Q: What does PBEsol give for Ga_Ge (site 1 of 2) in a sheet of GeAsSe (dopant: Ga, 25%) (remark: doubtful)?
A: The work function is 5.55 eV.

Q: What does LDA give for a 2D form of Sn2Ge2H (Cl substituted for the outermost H atoms)?
A: The work function is 6.18 eV.

Q: What does r2SCAN give for the (111) surface of AuIn2 (space group Fm-3m) (3.8 Å film)?
A: The work function is 4.15 eV.

Q: What does PBE give for HfZrZn2(110) (space group P4mm) (4.3 Å thick)?
A: The work function is 3.80 eV.

Q: What does PBE give for a neutral Te vacancy (site 1 of 2) in a sheet of WTe2 (36-atom cell)?
A: The work function is 4.45 eV.

Q: What does PBE give for epsilon-AuSn2(100) (3.5 Å thick)?
A: The work function is 4.37 eV.

Task: estimate the LDA result for the (110) surface of Heusler MnCo2Si (space group Fm-3m) (7.8 Å film).
Answer: work function 5.13 eV

Q: What does LDA give for a 2D form of CdSnS3 (space group R3m) (2L) (remark: doubtful)?
A: The work function is 6.79 eV.

Task: estimate the PBEsol result for WMo3N4(11-20) (space group P-6m2) (7.1 Å thick).
Answer: work function 4.40 eV

Q: What does PBE give for zinc-blende BAs(110) (5.1 Å thick)?
A: The work function is 5.50 eV.

Q: What does PBEsol give for CoCuAl3(11-20) (space group P3m1) (8.1 Å thick)?
A: The work function is 4.70 eV.

Q: What does PBE give for a slab model of the (010) surface of Ca2PdCd (thickness ≈ 8 Å, indices referred to the ordered cell, Sr substituted for the outermost Ca)?
A: The work function is 2.72 eV.

Q: What does r²SCAN+SOC give for Cu3Sn(0001) (space group P63/mmc) (8.4 Å thick) (remark: doubtful: the k-mesh, or the interpolation on it, may be too coarse)?
A: The work function is 4.58 eV.

Task: estimate the r²SCAN+rVV10 result for the (100) surface of SrScSi4 (space group I-4m2) (8.4 Å film).
Answer: work function 3.36 eV

Q: What does LDA give for TiMo(010) (space group Cmmm) (9.2 Å thick)?
A: The work function is 4.90 eV.

Q: What does PBEsol give for Fe2Co2PtNi(010) (space group Amm2) (5.5 Å thick)?
A: The work function is 4.89 eV.

Task: estimate the PBEsol result for WMoN2(100) (space group Imm2) (7.1 Å thick).
Answer: work function 4.49 eV

Q: What does LDA give for IrCo(11-20) (space group R-3m) (5.2 Å thick)?
A: The work function is 5.20 eV.

Q: What does LDA give for WGeSi(100) (space group I4mm) (8.2 Å thick)?
A: The work function is 4.84 eV.

Task: estimate the AM05 result for RuIrGeSi(110) (space group P4mm) (8.2 Å thick).
Answer: work function 4.87 eV

Q: What does r2SCAN give for CoNiSi4(11-20) (space group R-3m) (7.5 Å thick)?
A: The work function is 5.07 eV.

Q: What does r2SCAN give for NaCu4Sb2(11-20) (space group R-3m) (6.4 Å thick)?
A: The work function is 3.97 eV.

Q: What does PBEsol give for α-Fe(001) (4.3 Å thick)?
A: The work function is 3.94 eV.
In experiments on it, the work function is 4.67 eV ((001) face).

Q: What does PBEsol give for MnFe2Co(110) (space group P4mm) (7.9 Å thick)?
A: The work function is 4.92 eV.

Task: estimate the PBEsol result for a slab model of the (111) surface of Ta (around 13 Å in thickness).
Answer: work function 3.86 eV

Task: estimate the PBEsol result for MnP-type RhGe(001) (12.9 Å thick).
Answer: work function 4.64 eV

Q: What does PBEsol give for MnFeNi2(100) (space group I-4m2) (7.0 Å thick) (remark: not the ground state)?
A: The work function is 4.71 eV.

Q: What does PBE give for the (10-10) surface of Fe2P-type Pt2Ge (space group P-62m) (5.9 Å film)?
A: The work function is 4.98 eV.

Task: estimate the vdW-DF-C09 result for a sheet of 1T-CrTe2 (space group P-3m1) (2 layers).
Answer: work function 5.11 eV

Task: estimate the PBEsol result for fct FePt(110) (7.6 Å thick).
Answer: work function 5.08 eV

Q: What does PBEsol give for TiNiCu(110) (space group I4mm) (11.1 Å thick)?
A: The work function is 4.62 eV.

Q: What does r2SCAN give for WMo(010) (space group Cmmm) (13.5 Å thick)?
A: The work function is 4.74 eV.